DFT results

Bi2Rh3Mg2 (space group I4/mmm, No. 139) by a learned potential, on a structure that the potential relaxed and DFT didn't -> MLIP-relaxed volume (no DFT relaxation) 18.28 Å³ per atom, E_f (MLIP energy and geometry, not DFT-relaxed) -0.315 eV/atom, energy relative to competing phases from a machine-learning potential, on a geometry optimized with the potential but not with DFT 77 meV/atom
Mg16La6Si7 (space group Fm-3m, No. 225) by a learned potential, on a structure that the potential relaxed and DFT didn't -> MLIP-relaxed volume (no DFT relaxation) 22.07 Å³ per atom, E_f (MLIP energy and geometry, not DFT-relaxed) -0.191 eV/atom, energy relative to competing phases from a machine-learning potential, on a geometry optimized with the potential but not with DFT 202 meV/atom
BePt8Ru8Sc15 (space group F-43m, No. 216) by a learned potential, on a structure that the potential relaxed and DFT didn't -> MLIP-relaxed volume (no DFT relaxation) 16.22 Å³ per atom, E_f (MLIP energy and geometry, not DFT-relaxed) -0.941 eV/atom, energy relative to competing phases from a machine-learning potential, on a geometry optimized with the potential but not with DFT 36 meV/atom
V3KGe5 (space group P6/mmm, No. 191) by a learned potential, on a structure that the potential relaxed and DFT didn't -> MLIP-relaxed volume (no DFT relaxation) 17.65 Å³ per atom, E_f (MLIP energy and geometry, not DFT-relaxed) -0.171 eV/atom, energy relative to competing phases from a machine-learning potential, on a geometry optimized with the potential but not with DFT 104 meV/atom
Tc4Ti5Ba (space group P4/nmm, No. 129) by a learned potential, on a structure that the potential relaxed and DFT didn't -> MLIP-relaxed volume (no DFT relaxation) 20.57 Å³ per atom, E_f (MLIP energy and geometry, not DFT-relaxed) -0.237 eV/atom, energy relative to competing phases from a machine-learning potential, on a geometry optimized with the potential but not with DFT 138 meV/atom
Mo3Na4As3H (space group P63/m, No. 176) by a learned potential, on a structure that the potential relaxed and DFT didn't -> MLIP-relaxed volume (no DFT relaxation) 19.34 Å³ per atom, E_f (MLIP energy and geometry, not DFT-relaxed) -0.282 eV/atom, energy relative to competing phases from a machine-learning potential, on a geometry optimized with the potential but not with DFT 83 meV/atom
Pt8K (space group R-3m, No. 166) by a learned potential, on a structure that the potential relaxed and DFT didn't -> MLIP-relaxed volume (no DFT relaxation) 17.95 Å³ per atom, E_f (MLIP energy and geometry, not DFT-relaxed) 0.192 eV/atom, energy relative to competing phases from a machine-learning potential, on a geometry optimized with the potential but not with DFT 233 meV/atom
YSr2LiS4 (space group Pnma, No. 62) by a learned potential, on a structure that the potential relaxed and DFT didn't -> MLIP-relaxed volume (no DFT relaxation) 24.83 Å³ per atom, E_f (MLIP energy and geometry, not DFT-relaxed) -2.267 eV/atom, energy relative to competing phases from a machine-learning potential, on a geometry optimized with the potential but not with DFT 57 meV/atom
SrIr2Ge (space group I4/mcm) by a learned potential, on a structure that the potential relaxed and DFT didn't -> MLIP-relaxed volume (no DFT relaxation) 23.89 Å³ per atom, E_f (MLIP energy and geometry, not DFT-relaxed) -0.040 eV/atom, energy relative to competing phases from a machine-learning potential, on a geometry optimized with the potential but not with DFT 462 meV/atom
Ti5ScN4 (space group Pmmm, No. 47) by a learned potential, on a structure that the potential relaxed and DFT didn't -> MLIP-relaxed volume (no DFT relaxation) 11.70 Å³ per atom, E_f (MLIP energy and geometry, not DFT-relaxed) -1.561 eV/atom, energy relative to competing phases from a machine-learning potential, on a geometry optimized with the potential but not with DFT 35 meV/atom
BeIrNi (space group I4mm, No. 107) by a learned potential, on a structure that the potential relaxed and DFT didn't -> MLIP-relaxed volume (no DFT relaxation) 10.75 Å³ per atom, E_f (MLIP energy and geometry, not DFT-relaxed) -0.268 eV/atom, energy relative to competing phases from a machine-learning potential, on a geometry optimized with the potential but not with DFT 135 meV/atom
V2HfC2 (space group R-3m, No. 166) by a learned potential, on a structure that the potential relaxed and DFT didn't -> MLIP-relaxed volume (no DFT relaxation) 11.67 Å³ per atom, E_f (MLIP energy and geometry, not DFT-relaxed) -0.606 eV/atom, energy relative to competing phases from a machine-learning potential, on a geometry optimized with the potential but not with DFT 136 meV/atom
InNiNd2 (space group Cmcm, No. 63) by a learned potential, on a structure that the potential relaxed and DFT didn't -> MLIP-relaxed volume (no DFT relaxation) 24.51 Å³ per atom, E_f (MLIP energy and geometry, not DFT-relaxed) -0.445 eV/atom, energy relative to competing phases from a machine-learning potential, on a geometry optimized with the potential but not with DFT 45 meV/atom
VB2 (vanadium diboride) (space group I41/amd, No. 141) by a learned potential, on a structure that the potential relaxed and DFT didn't -> MLIP-relaxed volume (no DFT relaxation) 7.75 Å³ per atom, E_f (MLIP energy and geometry, not DFT-relaxed) -0.710 eV/atom, energy relative to competing phases from a machine-learning potential, on a geometry optimized with the potential but not with DFT 12 meV/atom [observed: VB2 (P6/mmm): volume 7.93 Å³/atom (295 K, diffraction); VB2 (hexagonal, P6/mmm): formation enthalpy -0.7044 eV/atom]
Mo4S (space group P4/nmm, No. 129) by a learned potential, on a structure that the potential relaxed and DFT didn't -> MLIP-relaxed volume (no DFT relaxation) 15.59 Å³ per atom, E_f (MLIP energy and geometry, not DFT-relaxed) -0.125 eV/atom, energy relative to competing phases from a machine-learning potential, on a geometry optimized with the potential but not with DFT 159 meV/atom
InMn2N (space group P63/mmc, No. 194) by a learned potential, on a structure that the potential relaxed and DFT didn't -> MLIP-relaxed volume (no DFT relaxation) 14.23 Å³ per atom, E_f (MLIP energy and geometry, not DFT-relaxed) -0.193 eV/atom, energy relative to competing phases from a machine-learning potential, on a geometry optimized with the potential but not with DFT 41 meV/atom
In20Hf3N24 (space group P31m) by a learned potential, on a structure that the potential relaxed and DFT didn't -> MLIP-relaxed volume (no DFT relaxation) 15.60 Å³ per atom, E_f (MLIP energy and geometry, not DFT-relaxed) -0.214 eV/atom, energy relative to competing phases from a machine-learning potential, on a geometry optimized with the potential but not with DFT 83 meV/atom
PdAg3F2 (space group P-3m1, No. 164) by a learned potential, on a structure that the potential relaxed and DFT didn't -> MLIP-relaxed volume (no DFT relaxation) 13.97 Å³ per atom, E_f (MLIP energy and geometry, not DFT-relaxed) -0.616 eV/atom, energy relative to competing phases from a machine-learning potential, on a geometry optimized with the potential but not with DFT 103 meV/atom
CdAl2S4 (cadmium thioaluminate) (space group Pnma, No. 62) by a learned potential, on a structure that the potential relaxed and DFT didn't -> MLIP-relaxed volume (no DFT relaxation) 22.00 Å³ per atom, E_f (MLIP energy and geometry, not DFT-relaxed) -1.174 eV/atom, energy relative to competing phases from a machine-learning potential, on a geometry optimized with the potential but not with DFT 28 meV/atom [observed: CdAl2S4 (I-4): volume 22.82 Å³/atom (diffraction)]
Hf2B2O7 (space group Cm, No. 8) by a learned potential, on a structure that the potential relaxed and DFT didn't -> MLIP-relaxed volume (no DFT relaxation) 10.32 Å³ per atom, E_f (MLIP energy and geometry, not DFT-relaxed) -3.235 eV/atom, energy relative to competing phases from a machine-learning potential, on a geometry optimized with the potential but not with DFT 143 meV/atom
Zr5Sr3N8 (space group C2/m, No. 12) by a learned potential, on a structure that the potential relaxed and DFT didn't -> MLIP-relaxed volume (no DFT relaxation) 13.69 Å³ per atom, E_f (MLIP energy and geometry, not DFT-relaxed) -1.557 eV/atom, energy relative to competing phases from a machine-learning potential, on a geometry optimized with the potential but not with DFT 42 meV/atom
Ga4Zn3Ge6N14 (space group P3, No. 143) by a learned potential, on a structure that the potential relaxed and DFT didn't -> MLIP-relaxed volume (no DFT relaxation) 11.59 Å³ per atom, E_f (MLIP energy and geometry, not DFT-relaxed) -0.368 eV/atom, energy relative to competing phases from a machine-learning potential, on a geometry optimized with the potential but not with DFT 35 meV/atom
LuTe3 (lutetium tritelluride) (space group P21, No. 4) by a learned potential, on a structure that the potential relaxed and DFT didn't -> MLIP-relaxed volume (no DFT relaxation) 32.71 Å³ per atom, E_f (MLIP energy and geometry, not DFT-relaxed) -0.877 eV/atom, energy relative to competing phases from a machine-learning potential, on a geometry optimized with the potential but not with DFT 112 meV/atom
TlTe (thallium monotelluride) (space group Cmcm, No. 63) by a learned potential, on a structure that the potential relaxed and DFT didn't -> MLIP-relaxed volume (no DFT relaxation) 31.34 Å³ per atom, E_f (MLIP energy and geometry, not DFT-relaxed) -0.140 eV/atom, energy relative to competing phases from a machine-learning potential, on a geometry optimized with the potential but not with DFT 87 meV/atom [observed: TlTe (I4/mcm): volume 32.37 Å³/atom (diffraction), formation enthalpy -45 kJ/mol (at 298 K, by electromotive force measurements)]
La2Mn2O7 (space group Fd-3m) by a learned potential, on a structure that the potential relaxed and DFT didn't -> MLIP-relaxed volume (no DFT relaxation) 12.22 Å³ per atom, E_f (MLIP energy and geometry, not DFT-relaxed) -2.738 eV/atom, energy relative to competing phases from a machine-learning potential, on a geometry optimized with the potential but not with DFT 93 meV/atom
CoLi11O24 (space group C2/m, No. 12) by a learned potential, on a structure that the potential relaxed and DFT didn't -> MLIP-relaxed volume (no DFT relaxation) 8.72 Å³ per atom, E_f (MLIP energy and geometry, not DFT-relaxed) -1.000 eV/atom, energy relative to competing phases from a machine-learning potential, on a geometry optimized with the potential but not with DFT 133 meV/atom
Be2TiC2 (space group P-3m1, No. 164) by a learned potential, on a structure that the potential relaxed and DFT didn't -> MLIP-relaxed volume (no DFT relaxation) 8.08 Å³ per atom, E_f (MLIP energy and geometry, not DFT-relaxed) -0.531 eV/atom, energy relative to competing phases from a machine-learning potential, on a geometry optimized with the potential but not with DFT 42 meV/atom
Hf3ScN4Te2 (space group P-3m1, No. 164) by a learned potential, on a structure that the potential relaxed and DFT didn't -> MLIP-relaxed volume (no DFT relaxation) 16.35 Å³ per atom, E_f (MLIP energy and geometry, not DFT-relaxed) -1.573 eV/atom, energy relative to competing phases from a machine-learning potential, on a geometry optimized with the potential but not with DFT 51 meV/atom
PbPdNb4 (space group P4/nmm, No. 129) by a learned potential, on a structure that the potential relaxed and DFT didn't -> MLIP-relaxed volume (no DFT relaxation) 19.10 Å³ per atom, E_f (MLIP energy and geometry, not DFT-relaxed) -0.045 eV/atom, energy relative to competing phases from a machine-learning potential, on a geometry optimized with the potential but not with DFT 88 meV/atom
ZnBaAs4 (space group Fdd2, No. 43) by a learned potential, on a structure that the potential relaxed and DFT didn't -> MLIP-relaxed volume (no DFT relaxation) 24.34 Å³ per atom, E_f (MLIP energy and geometry, not DFT-relaxed) -0.532 eV/atom, energy relative to competing phases from a machine-learning potential, on a geometry optimized with the potential but not with DFT 69 meV/atom
Ta15C16 (space group Im-3m) by a learned potential, on a structure that the potential relaxed and DFT didn't -> MLIP-relaxed volume (no DFT relaxation) 11.25 Å³ per atom, E_f (MLIP energy and geometry, not DFT-relaxed) -0.616 eV/atom, energy relative to competing phases from a machine-learning potential, on a geometry optimized with the potential but not with DFT 97 meV/atom
GdLi31PO8Cl15 (space group Cm, No. 8) by a learned potential, on a structure that the potential relaxed and DFT didn't -> MLIP-relaxed volume (no DFT relaxation) 13.64 Å³ per atom, E_f (MLIP energy and geometry, not DFT-relaxed) -2.042 eV/atom, energy relative to competing phases from a machine-learning potential, on a geometry optimized with the potential but not with DFT 62 meV/atom